skutterudite LaRu4Sb12 was studied in AM05, where its C33 equals 210 GPa, its C44 equals 41.8 GPa and its C66 equals 41.8 GPa.
hexagonal WC [No. 187] was studied in vdW-DF3-opt2, where its C33 equals 962 GPa, its C44 equals 310 GPa and its C66 equals 238 GPa. Experiment gives it a C33 of 972 GPa (single crystal, ultrasonic pulse-echo) and a C44 of 328 GPa (single crystal, ultrasonic pulse-echo).
Within r2SCAN0, gamma′-Ni3Al [No. 221] is found to have a C33 of 215 GPa, a C44 of 148 GPa and a C66 of 148 GPa. Measurements on it find a C44 of 124 GPa (single crystal).
ferrosilite (FeSiO3) [No. 61] was studied in revPBE, where its C33 equals 228 GPa, its C44 equals 19.6 GPa and its C66 equals 24.0 GPa.
Within HSE06 hybrid DFT, cubic Cs2AgBiCl6 is found to have a C33 of 36.5 GPa, a C44 of 7.8 GPa and a C66 of 7.8 GPa. Experiment gives it a C44 of 8.6 GPa (give or take 1, at 293 K, by Brillouin light scattering, on a single crystal).
Within r2SCAN+rVV10, Ni2SiO4 spinel is found to have a C33 of 384 GPa, a C44 of 104 GPa and a C66 of 104 GPa. Experimentally, Ni2SiO4 (Fd-3m) has a C44 of 106 GPa (single crystal, 293 K, Brillouin spectroscopy).
Y3Fe5O12 garnet was studied in PBE0, where its C33 equals 271 GPa, its C44 equals 78.7 GPa and its C66 equals 78.7 GPa. Experiment gives Y3Fe5O12 (Ia-3d) a C44 of 76.6 GPa (298 K, ultrasonic velocities).
rock-salt AgBr [Fm-3m] was studied in r2SCAN+rVV10, where its C33 equals 77.3 GPa, its C44 equals 6.8 GPa and its C66 equals 6.8 GPa. In experiments on it, the C44 is 7.25 GPa (single crystal).